Calculated properties

Crystal	Symmetry	System	Theory	Rigidity modulus [GPa]	Young's modulus [GPa]	observed
YBe2B2	I4/mmm	-	r²SCAN	143.1	325	-
tetragonal zircon bismuth vanadium tetraoxide	-	-	r²SCAN	38	103	-
Y2Ni3Rh	R-3m	-	r²SCAN	46.4	125	-
KLi2SrAs2	P-3m1	no spin	r²SCAN	17.2	42.5	-
ZrNb2B6	P6/mmm	-	PBE	213	507	-
TiCrBeB2	P42/mnm	no spin	r²SCAN	162	394	-
Hg2CdTe3	R3m	-	r2SCAN+rVV10	13	35	-
MoCo2B4	Immm	-	PBE	182	456	Young's modulus 420 GPa (nanoindentation)
Gd2GaGe2	P4/mbm	-	r²SCAN	36	93	-
BiAu3S3	R3c	-	r²SCAN	14	38	-
Pb3UO6	P21/c	-	r2SCAN+rVV10	27	73	-
Hg2Pt3O8	C2/m	-	r²SCAN	36	99	-
CaCo2B2	I4/mmm	-	r²SCAN	85	204	-
Mn2FeSi	F-43m	-	r²SCAN	100	241	-
Zr3Si2	P4/mbm	-	r²SCAN	95	232	-
NbVB4	Immm	no spin	r²SCAN	229	544	-
TaO(AsO4)	P4/n	-	PBE	57.3	132	-
Tl2SiTeO6	R3	-	r2SCAN+rVV10	31.7	76.5	-
Al6CrGeO11(OH)3	P1	-	r2SCAN+U	150	366	-
CuBe2	Fd-3m	-	PBE	128	293	-
Sc2Ti5B8O2	Immm	-	r²SCAN	204	471	-
B2 YIr	-	-	r²SCAN	46	124	-
NaGdSe2	R-3m	-	r²SCAN	27	66	-
Pt5AlP	P4/mmm	-	r²SCAN	81.6	220	-